Computed values

1. ScInN2 [P4/nmm]: HSE06 (remark: without LO-TO splitting) highest-frequency Γ mode without LO–TO splitting 617 cm-1
2. Zr2Mo3Ir [R-3m], +4.5% shear strain between [11-20] and [1-100]: HISS average DOS within approximately ±0.2 eV of the Fermi level 0.572 states/eV per atom, E_strain 7.029 meV/atom, stress in shear 2.836 GPa
3. CaCdOTe [P63mc]: r2SCAN mass density 5.170 g/cm³, avg. NN distance rNN 2.367 angstrom, a 4.112 angstrom, unit-cell parameter c 12.99 angstrom, average nearest-neighbor distance at the 3-coordinate Te site 2.779 angstrom
4. LaTlSe₂ [#166]: SevenNet-l3i5 (machine-learned potential) lowest optical-branch frequency at the BZ center (negative for an imaginary mode) 38.01 cm-1
5. Nb₄AlSnC₂ [#187]: PBEsol formation energy from the elements -0.55 eV atom⁻¹
6. Rb₂KAt₃ [#164]: LDA (VWN) calculated Eg 2.71 eV
7. BaZnO₂ [#63], +2% isotropic strain within the (010) plane: r2SCAN+D3(BJ)-ATM (remark: without LO-TO splitting) highest-frequency Γ mode without LO–TO splitting 633 cm-1
8. CoB [#63], shear strain of +3.38% between the [010] and [100] directions: r2SCAN avg. NN distance rNN 1.941 angstrom, smallest first-neighbour distance of boron 1.834 angstrom, longest B–X distance (X = first-shell neighbor) 2.133 angstrom
9. SrMg2H6 [P4/mmm], at 8 GPa: N12 (remark: without LO-TO splitting) highest-frequency Γ mode without LO–TO splitting 2154 cm-1
10. Ba₃HfZrTiO₉ [#156], +2% isotropic strain within the (0001) plane: PET-OMat-S+D3(BJ) (machine-learned potential) (remark: without LO-TO splitting) highest-frequency Γ mode without LO–TO splitting 742 cm-1
11. GaBr₂ [#12]: HSE06+D3 calculated Eg 3.52 eV
12. Cs₂Sn₂Cl₅I [#38]: r2SCAN calculated minimum vertical band gap 1.448 eV
13. Ca2ZnH3O3F3 [Cm]: TASK calculated Eg 6.92 eV
14. MgHgZn2Se4 [I-42m]: PBEsol calculated Eg 0.89 eV
15. CdGaSbTe [R3m], +0.75% biaxial strain in the (0001) plane: SevenNet-0 (machine-learned potential) atomic volume 33.7 Å3/atom
16. Cs₄Au₂SbAs [#38]: PBEsol (remark: doubtful) orientationally averaged electronic relative permittivity εr,∞ 7.527, static refractive index n(0) averaged over directions 2.744
17. LuIr [#194]: r2SCAN+D3(BJ)+SOC average DOS within approximately ±0.2 eV of the Fermi level 0.723 states/eV per atom, avg. Fermi velocity vF 4.178 10⁵ m/s
18. B₃PAsSb [#44], external pressure of 3 GPa: PBEsol lowest optical-branch frequency at the BZ center (negative for an imaginary mode) 137.4 cm-1, average κL at room temperature 200.7 W/(m·K), direction-averaged lattice contribution to the thermal conductivity at room temperature with every element isotopically pure 241.1 W/(m·K)
19. Ca2MgNAs [P4/mmm]: PET-OMAD-S (machine-learned potential) lowest optical-branch frequency at the BZ center (negative for an imaginary mode) 24.22 cm-1
20. MgCdZn2Te4 [P3m1]: B3PW91 calculated minimum vertical band gap 2.111 eV
21. LiSnBr₃ [#11], shear strain of +3.38% between the [100] and [010] directions: LDA calculated minimum vertical band gap 2.591 eV
22. W₂MoAl [#131]: PBEsol ρ(300 K) 20.5 micro-ohm cm
23. Nb₆Pt₃CuNi₂ [#12]: PBEsol atomic volume 15.0 Å3/atom
24. NaLuSb₂O₆ [#146]: GAM calculated Eg 2.21 eV
25. SeF₆ [#229], external pressure of 8 GPa: HSE06+D3 calculated Eg 7.05 eV
26. ZnTlAlSe₃Te [#1]: PET-OMAD-S (machine-learned potential) K0 34 GPa
27. SnGeTe₂ [#123]: PBEsol highest Gamma-point phonon wavenumber of the calculated cell 116.5 cm-1
28. NiAl₃ [#12]: LDA lowest optical-branch frequency at the BZ center (negative for an imaginary mode) 108.1 cm-1
29. L12 TaCo₃ [#221], +1.5% isotropic strain within the (001) plane: rev-vdW-DF2 atomic volume 11.9 Å3/atom [experimental value: unstrained TaCo3 (Pm-3m): volume = 12.36 Å³/atom (diffraction)]
30. spinel Mg₂GeO₄: LDA calculated minimum vertical band gap 3.324 eV [experimental value: Mg2GeO4 (spinel, Fd-3m): optical gap = 5.1 eV (film, spectroscopic ellipsometry)]
31. CuAgCdGeS₃Se [#1]: PBEsol K0 69 GPa
32. Zn₂SSe [#122], ε_biax = +1% in the (110) plane, all other strains zero: PBEsol lowest optical-branch frequency at the BZ center (negative for an imaginary mode) 77.33 cm-1